Simulation summary

1. AsAu2K in Cmcm: HSE06 hybrid DFT computed band gap 1.44 eV
2. Lu9ZnGa2 in Cmmm: DFT (PBEsol) lowest optical phonon at the zone centre (negative if imaginary) 60.52 cm⁻¹
3. C4H5NO3 in P2_12_12_1: DFT-LDA (remark: doubtful) hole mass (harmonic mean over directions) 9.134 m_e
4. H2KO3PS in Cm, (001) in-plane biaxial strain of +3%: DFT (PBEsol) lattice constant a 6.684 Å, lattice constant b 6.442 Å, lattice constant c 5.851 Å, density 2.135 g/cm³, mean distance to the nearest neighbour 1.509 Å, strain normal to the (001) plane -1.376 %; vs measured: H2KO3PS (Cm): a = 6.549, b = 6.317, c = 5.894 Å (293 K, X-ray diffraction, on the paper's own axes)
5. Ca3HfO7Ti in I4mm, at a pressure of 12 GPa: TASK computed smallest direct gap 3.062 eV
6. C18H16Cl2N4O2Se2 in P-1: MGGAC (remark: doubtful) mean electron mass 2.51 m_e
7. MgMnNb6 in Pm-3, -1.6% [111] uniaxial strain: HSE06 hybrid DFT density of states within about 0.2 eV of the Fermi level 0.455 states/eV per atom, energy relative to the unstrained cell -1.489 meV/atom, uniaxial stress, positive in tension 2.405 GPa
8. FeMn4Pd in Amm2: PBEsol+DMFT computed band gap 0.00 eV